Calculations on trigonal BiHgLiF6 in P3, trigonal (uniaxial [0001] strain of +1%) with HSE06 yield a calculated E_gap of 4.72 eV.
With revM11, we obtain for tetragonal In4P2AsSb in I-42m, tetragonal a calculated E_gap of 4.40 eV.
Calculations on Y2HfO5 in Cmcm (on the lattice of La2HfO5) with HSE06 yield a calculated E_gap of 5.30 eV.
With HSE06, we obtain for orthorhombic RbCsSbF5 in Amm2, orthorhombic a calculated E_gap of 6.08 eV.
Calculations on rhombohedral SnScSbTe4 in R3m, rhombohedral ([0001] axis strained by +2%, remaining dimensions unchanged) with HSE06 yield a calculated E_gap of 0.70 eV.
Calculations on tetragonal GaTi4Ge in P4/mmm, tetragonal (cell parameters taken from V4GaGe) with optB88-vdW yield a calculated E_gap of 0.00 eV.
Calculations on tetragonal Ir2TaMg in I4/mmm, tetragonal with HSE06 yield a calculated E_gap of 0.00 eV.
Calculations on monoclinic Sn2Cd2P3Sb in C2, monoclinic (+4.5% biaxial (010) strain at constant perpendicular cell length) with mBJ yield a calculated E_gap of 0.38 eV.
With HSE06, we obtain for orthorhombic Ga2ScN3 in Immm, orthorhombic a calculated E_gap of 2.88 eV.
With HSE06, we obtain for tetragonal AlMoNbTi in P4mm, tetragonal (+1.8% shear deformation between [001] and [110]) a calculated E_gap of 0.00 eV.
With HSE06, we obtain for monoclinic NbTa3Cu4O12 in C2, monoclinic a calculated E_gap of 2.78 eV.
Calculations on fluorite-type SrCl2 in Fm-3m (-4.5% biaxial strain in the (001) plane, other dimensions held) with GW (G0W0@PBE) yield a calculated E_gap of 7.72 eV. In the lab, unstrained SrCl2 (Fm-3m) shows a band gap of 7.5 eV (Cl K and L2).
Calculations on rhombohedral Sn2Mg in R32, rhombohedral (cell parameters taken from MgIn2) with N12 yield a calculated E_gap of 0.00 eV.
Calculations on rhombohedral Ga4InPAs4 in R3m, rhombohedral (under biaxial strain of -0.75% in the (0001) plane) with DD-RSH-CAM yield a calculated E_gap of 0.93 eV.
With r2SCAN, we obtain for triclinic Zn2Cd4Se2TeS3 in P1, triclinic a calculated E_gap of 1.39 eV.
Calculations on Au2Pd3In in P-6m2 with HSE06 yield a calculated E_gap of 0.00 eV.
Calculations on tetragonal WAu2S4 in I-42m, tetragonal (cell parameters taken from Ag2WS4) with DD-r2SCANH yield a calculated E_gap of 1.68 eV.
With r2SCAN, we obtain for hexagonal Al6ZrY2 in P6/mmm, hexagonal a calculated E_gap of 0.00 eV.
With r2SCAN+SOC, we obtain for tetragonal Ag5Hf in P4/mmm, tetragonal a calculated E_gap of 0.00 eV.
With GLLB-SC, we obtain for tetragonal AlSb in P4_2/mnm, tetragonal a calculated E_gap of 1.56 eV. In experiments on AlSb (zincblende, F-43m), the band gap is 1.6 eV (0 K).
With optB88-vdW, we obtain for monoclinic Au2SiBi2 in P2_1/m, monoclinic a calculated E_gap of 0.00 eV.
With HSE06, we obtain for LaRuCoAs2 in I-4m2 a calculated E_gap of 0.00 eV.
Calculations on tetragonal AuPt2Hf in P4/mmm, tetragonal (cell parameters taken from HfPt2Ni) with HSE06 yield a calculated E_gap of 0.00 eV.
With HSE06, we obtain for monoclinic Co2SbAsTe2 in P2_1, monoclinic a calculated E_gap of 0.86 eV.